[r2SCAN+rVV10] GaSi2Sb (space group P3): cell volume per atom = 24.2 Å^3/atom
[r2SCAN meta-GGA] Ti9Sn2Si2C6 (space group P-3m1): cell volume per atom = 13.1 Å^3/atom
[r2SCAN+rVV10] BiAuSe2 (space group C2/m): cell volume per atom = 24.0 Å^3/atom
[r2SCAN+rVV10] PbGeAs2 (space group I-42d): cell volume per atom = 25.8 Å^3/atom
[r2SCAN meta-GGA] rutile iridium dioxide: cell volume per atom = 10.6 Å^3/atom [observed: volume 10.68 Å³/atom (diffraction)]
[r2SCAN meta-GGA] BiOsO4 (space group Cmcm): cell volume per atom = 13.2 Å^3/atom
[r2SCAN meta-GGA] scandium monoboride (ScB) (space group Pmmm): cell volume per atom = 13.6 Å^3/atom
[r2SCAN+rVV10] GeTeS4 (space group P1): cell volume per atom = 26.7 Å^3/atom
[r2SCAN+rVV10] Nb2MoTe4 (space group P61): cell volume per atom = 25.5 Å^3/atom
[r2SCAN+U] iron(III) phosphate (FePO4) (space group C2): cell volume per atom = 12.2 Å^3/atom [observed: FePO4 (P3121): volume 13.66 Å³/atom (293 K, diffraction)]
[r2SCAN+rVV10] As4Te4 (space group P-1), treated as non-magnetic: cell volume per atom = 30.4 Å^3/atom
[r2SCAN meta-GGA] SrCuIn5 (space group P21/m): cell volume per atom = 24.7 Å^3/atom
[r2SCAN+U] ZnMnO2 (space group Pna21): cell volume per atom = 12.6 Å^3/atom
[r2SCAN meta-GGA] TiGe3N5 (space group P3m1): cell volume per atom = 11.2 Å^3/atom
[r2SCAN meta-GGA] Co3In (space group Pm-3m): cell volume per atom = 13.4 Å^3/atom
[r2SCAN meta-GGA] NiSiN2 (space group P42/mmc): cell volume per atom = 9.4 Å^3/atom
[r2SCAN+rVV10] Y2BiO5 (space group Immm): cell volume per atom = 14.8 Å^3/atom
[r2SCAN meta-GGA] RhPd2 (space group P-3m1): cell volume per atom = 14.5 Å^3/atom
[r2SCAN+rVV10] CrCl2 (space group Cmc21): cell volume per atom = 22.4 Å^3/atom [observed: CrCl2 (Pnnm): volume 23.00 Å³/atom (diffraction)]
[r2SCAN+U] CsFeO2 (space group P21/c): cell volume per atom = 20.0 Å^3/atom
[r2SCAN meta-GGA] YW4B (space group Pmmn): cell volume per atom = 16.5 Å^3/atom
[r2SCAN+U] Mn2IF3 (space group Pc): cell volume per atom = 20.1 Å^3/atom
[r2SCAN+U+rVV10] MgSn2O5 (space group Pm), treated as non-magnetic: cell volume per atom = 11.4 Å^3/atom
[r2SCANh] LiMnO2 (space group Pmmn): cell volume per atom = 9.1 Å^3/atom [observed: volume 9.23 Å³/atom (diffraction)]